First-principles data

formula & space group & system & theory & remark & result & experiment \\
\hline
AcLaN2 & Pc, monoclinic & non-spin-polarized & r2SCAN+rVV10 & - & calculated energy band gap 0.6 eV & - \\
InMgAsTe & P3m1, trigonal & temperature: 300, doping: 19 & r2SCAN with spin-orbit coupling & - & transport effective mass at an electron density of 10¹⁹ cm⁻³ and 300 K 0.10 mₑ; (S²σ)_max for electron doping (CRTA, τ = 10 fs, T = 300 K) 1.1 μW/(cm K²); best-axis power factor S²σ at optimal electron doping at 300 K for a relaxation time of 10 fs 1.4 μW/(cm K²); conductivity effective mass m*_c for 10¹⁹ cm⁻³ p-type doping at 300 K 0.60 mₑ; maximum p-type power factor at 300 K (τ = 10 fs) 4.6 μW/(cm K²); best-axis power factor S²σ at optimal hole doping at 300 K for a relaxation time of 10 fs 4.8 μW/(cm K²) & - \\
Cd(OH)F & R3m & - & the RPA on parting layers (on PBEsol's orbitals, with r2SCAN+D4's spacing and relaxation) & - & ACFDT-RPA exfoliation energy E_exf 39.9 meV Å⁻² & - \\
CdI2-type titanium ditelluride & - & - & r2SCAN+D4 & - & volume per atom 28 A^3/atom & volume = 26.76 Å³/atom (diffraction) \\
VNiNaO4 & R-3, rhombohedral & - & r2SCAN+U & - & net magnetic moment μ 0.0 μB per atom & - \\
YNiSi & Pnma & - & r²SCAN & - & ρ 5.73 g/cm3; energy above the convex hull of competing phases 9 meV/atom; cohesive energy 5.31 eV atom⁻¹; total DOS at the Fermi energy 0.55 per eV per atom & - \\
Sm2MgGe2 & P4/mbm & - & r²SCAN & 4f moments left out & net magnetic moment μ 0.0 μB per atom & - \\
W2Zn3TeO12(010) & P2/c, monoclinic & - & r²SCAN & - & specific surface energy 0.6 J/m^2 & - \\